compound & space group & case & functional & remark & K0 [GPa] & measured \\
\hline
germanium disulfide (GeS2) & No. 122 & - & r2SCAN meta-GGA & - & 24 & GeS2 (amorphous): bulk modulus = 13.5 GPa \\
Ir3Nb2Ru3 & No. 164 & 2 + 2 superlattice & MACE-MPA-0 (machine-learned potential) & - & 317 & - \\
NiCo3Al2 & P4/mmm & - & PET-OMat-S (machine-learned potential) & - & 174 & - \\
Ga2MgTi2Zn & No. 187 & 1 + 1 superlattice & DFT (PBEsol) & - & 105 & - \\
Co3Pt & P4/mmm & - & EAM (force field) & - & 187 & - \\
CdTiAlGa & Pmmm & 1 + 1 superlattice & r2SCAN meta-GGA & - & 105 & - \\
NbMoAs2 & C2 & 3 + 3 superlattice & DFT (PBEsol) & - & 190 & - \\
SrAgBiSe3 & P21/m & - & SevenNet-0+D3(BJ) (machine-learned potential) & - & 40 & - \\
Ag3Au3Sn2 & No. 31 & 2 + 2 superlattice & PET-MAD-S 1.6 (machine-learned potential) & - & 84 & - \\
BaSrFeRuO6 & F-43m & 1 + 1 superlattice & PET-OMat-S (machine-learned potential) & not the ground state & 147 & - \\
MoCo2Al3 & P4/mmm & - & SevenNet-l3i5 (machine-learned potential) & - & 183 & - \\
CuMnNaTe2 & No. 156 & - & SevenNet-0 (machine-learned potential) & - & 26 & - \\
MnRh2V & No. 123 & 1 + 1 superlattice & MACE-MPA-0 (machine-learned potential) & not the ground state & 160 & - \\
Co4Si & No. 87 & - & PET-OMat-S (machine-learned potential) & - & 183 & - \\
LiRuNiGa & F-43m & - & SevenNet-l3i5 (machine-learned potential) & - & 167 & - \\
MgCu2-type V2Zr & - & - & PET-MAD-S 1.6 (machine-learned potential) & - & 107 & bulk modulus = 135.1 GPa (resonant ultrasound spectroscopy) \\
NiPtTi4 & No. 123 & 1 + 1 superlattice & DFT (PBEsol) & - & 164 & - \\
Pb2Sr & No. 164 & - & DFT (PBEsol) & - & 34 & - \\
AcFHI & No. 160 & - & rVV10 & - & 45 & - \\
FeMn2Mo2 & No. 85 & 2 + 2 superlattice & SevenNet-l3i5 (machine-learned potential) & - & 232 & - \\
hcp Au & P63/mmc & - & EAM (force field) & - & 166 & Au (fcc, Fm-3m): bulk modulus = 173 GPa (293 K, adiabatic, from elastic moduli) \\
Al4PdRh & No. 129 & 2 + 2 superlattice & MACE-MPA-0 (machine-learned potential) & - & 110 & - \\
Ca2N3P & No. 36 & - & SevenNet-0 (machine-learned potential) & - & 118 & - \\
LiMg2Y & No. 123 & 1 + 1 superlattice & HSE06 hybrid DFT & - & 33 & - \\
Li2TiCrSe4 & P2/m & - & MACE-MPA-0 (machine-learned potential) & - & 48 & - \\
C2MgN4Zn & No. 166 & 1 + 1 superlattice & PET-OMAD-S (machine-learned potential) & - & 111 & - \\
NbMo2Al & P4/mmm & - & HSE06 hybrid DFT & - & 212 & - \\
MoPdPt & No. 67 & 2 + 2 superlattice & EAM (force field) & - & 171 & - \\
GeSnY2 & No. 38 & 1 + 1 superlattice & MACE-MPA-0 (machine-learned potential) & - & 69 & - \\
Ga3Pd2 & No. 164 & - & PET-OMat-S (machine-learned potential) & - & 98 & - \\
Ir2Pt2W & No. 83 & 1 + 1 superlattice & PET-OMat-S (machine-learned potential) & - & 307 & - \\
CNZr2 & No. 123 & 1 + 1 superlattice & PET-MAD-S 1.6 (machine-learned potential) & - & 212 & - \\